Q: What does DFT-PBEsol give for PdSn (P6$_3$/mmc)?
A: The volume per atom is 19.8 Å^3/atom.
Experiment gives PdSn (Pnma) a volume of 18.74 Å³/atom (diffraction).